| crystal | space group | system | theory | remark | result | experiment |
|---|---|---|---|---|---|---|
| CdIn2S4 | Fd-3m | - | MS2 | - | a-axis lattice constant 10.897 angstrom | a = 10.854 Å (powder X-ray diffraction) |
| LaCoGe3 | I4mm | - | BEEF-vdW | - | net spin moment 0.00 μB/atom | - |
| calcite-type CoCO3 | - | - | r2SCANh | - | shear modulus of a randomly oriented polycrystal 63.1 GPa; tensile modulus (isotropic) 164 GPa; orientation-averaged Poisson's ratio 0.302; C11 274 GPa; C12 118 GPa; C13 86.2 GPa | - |
| antifluorite K2S | - | at the r2SCAN+rVV10 geometry | HSE06 with spin-orbit coupling | - | computed band gap 3.34 eV | - |
| PdCrO2 delafossite | - | - | r2SCAN+rVV10 | - | shear modulus of a randomly oriented polycrystal 72.1 GPa; tensile modulus (isotropic) 193 GPa; orientation-averaged Poisson's ratio 0.336; C11 261 GPa; C12 111 GPa; C13 144 GPa | - |
| orthorhombic WTe2 | - | - | OFR2 | without LO-TO splitting | highest-frequency Γ mode without LO–TO splitting 238 1/cm | - |
| LiMnPO4 | Pnma | - | B3LYP | - | a-axis lattice constant 10.555 angstrom; unit-cell parameter b 6.133 angstrom; c-axis lattice parameter 4.770 angstrom | a = 10.456 Å (olivine, powder XRD, on the paper's own axes) |
| Mn2Al3Si3O11(OH)3 | P2_1/m | - | rev-vdW-DF2 | - | spin moment at the Mn site 4.15 Bohr magnetons | - |
| manganosite (MnO) | - | - | revTPSS | in its own antiferromagnetic order | net spin moment 0.00 μB/atom | - |
| matlockite-type BaClF | P4/nmm | - | MS2 | - | volume 23.3 Å³/atom | volume = 23.25 Å³/atom (diffraction) |
| Ga2SnGeS6 | Fdd2 | - | BLYP | - | computed band gap 0.77 eV | - |
| chalcopyrite AgInSe2 | I-42d | - | B3LYP | - | computed band gap 1.08 eV | band gap = 1.18 eV |
| zinc-blende GaAs | F-43m | - | PBEsol | - | C33 109 GPa; C44 55.0 GPa; C66 55.0 GPa | C44 = 59.4 GPa (zincblende, single crystal, pure) |
| RbBO2 | R-3c | - | r2SCAN0 | - | computed E_g^dir 6.73 eV | - |
| monoclinic double perovskite Sr2YbNbO6 | - | - | PBE0 | of the electrons alone, at long wavelengths | refraction index 2.01; optical anisotropy Δn 0.00821 | - |
| GdFe3(BO3)4 | R32 | - | revPBE+D3 | D3 may have made this false | spin moment at the Gd site 6.82 Bohr magnetons; spin moment at the Fe site 3.79 Bohr magnetons | - |